Calculated properties

Formula  Space group  Case  Method  Volume [A^3/atom]  measured
Ir<sub>2</sub>OsFeMn  I4mm, #107  -  r2SCAN  13.5  -
Zn2SI2  P3m1  -  r2SCAN+rVV10  27.8  -
NaSrSn3GeAs4  R3m  -  r2SCAN+rVV10  25.5  -
TaBa<sub>2</sub>Cs<sub>3</sub>O<sub>6</sub>  C2/m, #12  -  r2SCAN+rVV10  20.0  -
MgSc<sub>8</sub>S<sub>14</sub>H<sub>6</sub>Se<sub>2</sub>  C2, #5  -  r2SCAN  20.6  -
Li3FeAl2O6  P43212  -  r2SCAN+U  10.8  -
Sc<sub>4</sub>CaO<sub>6</sub>  Cmcm, #63  -  r2SCAN  11.6  -
ordered CsLaTa<sub>1.5</sub>Nb<sub>0.5</sub>O<sub>7</sub>  Cm, #8  -  r2SCAN  15.7  -
HfCrMnO<sub>7</sub>  P-31c, #163  -  r2SCAN+U+rVV10  12.2  -
CoTl<sub>2</sub>TeO<sub>7</sub>  Imma, #74  -  r2SCAN+U  12.4  -
K2Ba(O2)2  C2/m  -  HSE06  18.1  -
Ru<sub>4</sub>AuNa<sub>3</sub>O<sub>12</sub>  R3, #146  -  r2SCAN  12.3  -
aluminum tantalate  C2/m, #12  -  r2SCAN+rVV10  11.7  volume 11.73 Å³/atom (diffraction)
KNaLa4Ge2Te3  P3m1  -  PBEsol  32.7  -
CuScTi2S6  Cm  no spin  r2SCAN  19.5  -
ZrV4O12  R-3  -  r2SCAN+U  16.3  -
ordered MgTe<sub>0.5</sub>Se<sub>0.5</sub>  P-6m2, #187  -  r2SCAN+rVV10  23.2  -
Nd<sub>2</sub>Pr<sub>3</sub>Ge<sub>3</sub>  P6<sub>3</sub>/mcm, #193  -  r2SCAN  28.9  -
hafnium monosilicide  Cmcm, #63  -  r2SCAN  16.9  HfSi (Pnma): volume 16.97 Å³/atom (diffraction)
Cs2B3C13  Pmm2  -  r2SCAN  15.2  -
calcium tetrafluoroborate  I-4m2, #119  -  r2SCAN  12.2  Ca(BF4)2 (Pbca): volume 12.56 Å³/atom (diffraction)
Mo<sub>3</sub>CaSe<sub>4</sub>  P-1, #2  -  r2SCAN  22.8  -
NaCrF6  P-1  -  r2SCAN+U+rVV10  12.8  -
Cu<sub>2</sub>Ti<sub>3</sub>Li  P4/nmm, #129  -  r2SCAN+rVV10  15.2  -
Na<sub>5</sub>SrGeSb<sub>5</sub>P<sub>12</sub>O<sub>48</sub>  P2/m, #10  -  r2SCAN  12.7  -
K4IrCuSn9  I4mm  -  r2SCAN+rVV10  33.9  -
Zn<sub>2</sub>RuH<sub>6</sub>  Fm-3m, #225  -  r2SCAN  7.5  -
Au<sub>7</sub>Cu<sub>11</sub>Si<sub>2</sub>  P4/mmm, #123  -  r2SCAN  13.7  -
ScMg<sub>2</sub>BiO<sub>6</sub>  R3, #146  -  PBEsol  11.6  -
Ge11RuSi12O48  C2  -  r2SCAN  13.1  -
hafnium dichloride  P6<sub>3</sub>/mmc, #194  -  r2SCAN+rVV10  20.7  -
Ca10NiCr9O36(O2)2  F222  -  r2SCAN+U  13.5  -